Compound	Symmetry	System	Method	Remark	Result	expt.
ordered Nb3Mo0.5W1.5	Amm2	-	LDA (VWN)	-	near-Fermi-level density of states (DOS, window half-width ≈ 0.2 eV) 0.799 states/eV per atom	-
SbCrO3	R3c	-	SOGGA11	-	highest spin magnetic moment among all atomic sites 2.652 μ_B	-
stannite Ag2ZnSnS4	-	-	PET-OMAD-S+D3(BJ) (machine-learned potential)	without LO-TO splitting	highest-frequency Γ mode without LO–TO splitting 344 cm^-1	-
SrYSi	I4/mmm	-	PET-OMAD-S (machine-learned potential)	without LO-TO splitting	highest-frequency Γ mode without LO–TO splitting 252 cm^-1	-
Al5C3N	P6_3mc	-	GGA-PBEsol	-	total (electronic + ionic) dielectric constant 15.3	-
Mo3Nb3Pt2	R32	-	TM	-	mean atomic volume 16.2 Å^3/atom	-
ZrCu5	P6/mmm	-	HSE06	-	E_f -0.01 eV per atom	-
TiNb2Al	P4_2/mmc	-	HSE06	-	E_f -0.23 eV per atom	-
roquesite (CuInS2)	-	-	GGA-PBEsol	-	mean atomic volume 20.8 Å^3/atom	volume = 21.20 Å³/atom (diffraction)
CsRb2At3	P-3m1	+0.5% biaxial strain in the (0001) plane	r²SCAN	-	lattice parameter a 5.468 Å; length of lattice vector c 13.29 Å; density ρ 4.506 g/cm3; avg. NN distance r_NN 3.833 Å; min. Cs–1NN distance 3.955 Å; maximum first-shell Cs–neighbour separation r_max 3.955 Å	-
ordered AlP0.5Sb0.5	P-4m2	-2% biaxial strain in the (110) plane	PBEsol on HSE06 bands with spin–orbit coupling	-	spherically averaged electron mobility μ_n (300 K) 891.0 cm² V⁻¹ s⁻¹; average in-plane electron mobility at room temperature (strain plane) 879.7 cm² V⁻¹ s⁻¹; electron mobility μ_⊥ (perpendicular to the strained plane, T = 300 K) 913.5 cm² V⁻¹ s⁻¹; μ_p at room temperature (isotropic average) 796.1 cm² V⁻¹ s⁻¹; component of the hole mobility tensor normal to the strained plane at room temperature 791.0 cm² V⁻¹ s⁻¹	-
Al3In3P4As2	P3m1	-	GGA-PBEsol	-	polycrystalline transverse sound velocity 2.958 km/s; Debye temperature Θ_D from the average sound velocity 341.9 K	-